Computed values

Compound; Symmetry; Case; Method; Remark; Result; observed
MgZn7O8; P3m1; -1.5% biaxial strain in the (0001) plane; DFT (PBEsol); doubtful; static k value 9; -
Sr2CrO2Cl2; I4/mmm; -; SevenNet-l3i5 (machine-learned potential); not the ground state; "single-crystal elastic constant C44 19.62 GPa; Poisson's ratio ν_H in the Hill approximation 0.285; aggregate compressional wave velocity V_P 5.026 km/s; polycrystalline shear wave velocity 2.756 km/s; elastic Debye temperature θ_D 342.7 K"; -
ZrSi2CGe2; Imm2; -; PET-MAD-S 1.6 (machine-learned potential); -; "isotropic shear modulus μ (Hill approximation) 34.33 GPa; isotropic Young's modulus in the Voigt–Reuss–Hill (VRH) scheme 92.03 GPa; Poisson's ratio ν_H in the Hill approximation 0.341; aggregate compressional wave velocity V_P 5.627 km/s; polycrystalline shear wave velocity 2.767 km/s; elastic Debye temperature θ_D 347.9 K"; -
MgH4O2Br2; C2/m; on the lattice of MgH4O2I2; r²SCAN+D3(BJ); -; static k value 7; -
BaFeSeO6; P312; -; r²SCAN+rVV10; -; maximum local spin moment 1.703 μB; -
TaNbC2; Pmmn; -; DFT (PBEsol); -; V/N 11 A^3/atom; -
CaScNi2Al4; Amm2; on the lattice of YScNi2Al4; DFT (PBEsol); -; "EPC constant λ 0.313; electron mean free path at room temperature 6.689 nm"; -
ZrSnO4; Cmmm; 1 + 1 superlattice; DFT (r2SCAN); -; "mass density 6.056 g/cm^3; mean NN distance 2.074 Å; lattice parameter a 6.799 Å; length of lattice vector b 6.866 Å; lattice parameter c 3.218 Å; mean separation ⟨d⟩ between tin and its 6 closest neighbors 2.076 Å"; -
Ga4AlN5; R3m; -; PET-OMAD-S (machine-learned potential); -; V/N 11 A^3/atom; -
NbRuMo2; Imm2; -; PET-OMAD-S (machine-learned potential); -; V/N 15 A^3/atom; -
Ga3In2As4Sb; Imm2; -; PET-OMat-S (machine-learned potential); -; compression modulus 50 GPa; -
In2TiAlSb2P2; P1; -; MS1; -; maximum local spin moment 0.876 μB; -
3R-ZIS; -; -; LDA+U; -; V/N 22 A^3/atom; volume 22.65 Å³/atom (diffraction)
Ga5AlNP5; Cm; -; PET-MAD-S 1.6 (machine-learned potential); -; "polycrystalline shear wave velocity 3.647 km/s; elastic Debye temperature θ_D 454.2 K"; -
InGa4N5; I-4; -; hybrid DFT (HSE06); -; calculated minimum vertical band gap 2.346 eV; InGa4N5 (alloy, P63mc): band gap 2.66 eV (film, 45 nm, band-edge photoluminescence peak)
half-Heusler NbRuSb; F-43m; -1.2% biaxial strain in the (001) plane; PBEsol on HSE06 bands with spin–orbit coupling; -; "hole mobility at room temperature averaged over x, y and z 120.0 cm² V⁻¹ s⁻¹; 300 K average hole mobility in the plane of the applied strain 107.5 cm² V⁻¹ s⁻¹; out-of-plane hole mobility at room temperature (normal to the strain plane) 145.0 cm² V⁻¹ s⁻¹"; -
Cs2RbKH4; Cmmm; -; DFT (PBEsol); -; V/N 28 A^3/atom; -
lanthanum niobate; I41/a; -; DFT (PBEsol); without LO-TO splitting; maximum zone-center phonon frequency (no LO-TO splitting) 792 cm⁻¹; LaNbO4 (C2/c): highest zone-centre phonon 803 cm⁻¹ (at room temperature, by Raman spectroscopy, on a polycrystal)
Ca2CdTe3; P-3m1; -; DFT (LDA); without LO-TO splitting; maximum zone-center phonon frequency (no LO-TO splitting) 227 cm⁻¹; -
BaTe; Pm-3m; -1.5% biaxial strain in the (001) plane, other dimensions held; DFT (PBEsol); -; "strain energy 5.438 meV/atom; avg. in-plane stress (+ = tension) -1.563 GPa"; -
Sb3AlN3As; Pm; -; DFT (PBEsol); -; first-shell ⟨d⟩ at the Sb site 2.223 Å; -
BiAlTe3; P21/m; -; DFT (PBEsol); without LO-TO splitting; maximum zone-center phonon frequency (no LO-TO splitting) 293 cm⁻¹; -
MgZn3Si4As8; P1; -; DFT (PBEsol); doubtful; static k value 14; -
MgZr3; P63/mmc; -; EAM (force field); -; V/N 23 A^3/atom; -
GaBP2; P-4m2; -; DFT (LDA); -; V/N 15 A^3/atom; -
FePtO3; R-3; -; PBEsol+DMFT; not the ground state; "largest paramagnetic-state d-shell local moment at long times 3.806 μB; maximum equal-time d-shell moment 3.845 μB"; -
MgNaAgSnS4; I-4; +2.4% uniaxial strain along [001]; DFT (PBEsol); -; static k value 8; -
HfGaAs; P4/nmm; -; DFT (r2SCAN); -; c-axis resistivity scaling figure of merit (ρ_0λ) 11.02 10⁻¹⁶ Ω m²; -
SrMg2Pt; R3m; -; WC; doubtful: it includes the strain energy of another functional's geometry; ΔE_f -0.5 eV per atom; -
Cu2Ge3O8; C2/m; -; PET-OMat-S (machine-learned potential); not the ground state; "isotropic shear modulus μ (Hill approximation) 63.50 GPa; isotropic Young's modulus in the Voigt–Reuss–Hill (VRH) scheme 164.2 GPa; largest normal-mode wavenumber at the simulation cell's Brillouin-zone center 673.0 cm⁻¹; Poisson's ratio ν_H in the Hill approximation 0.293; aggregate compressional wave velocity V_P 6.216 km/s; polycrystalline shear wave velocity 3.366 km/s"; -
Zn4S3Te; R3m; -; DFT (PBEsol); -; calculated band gap 0.2 eV; -
cesium pentafluoroaluminate; P4/mmm; -; DFT (LDA); -; ΔE_f -3.6 eV per atom; -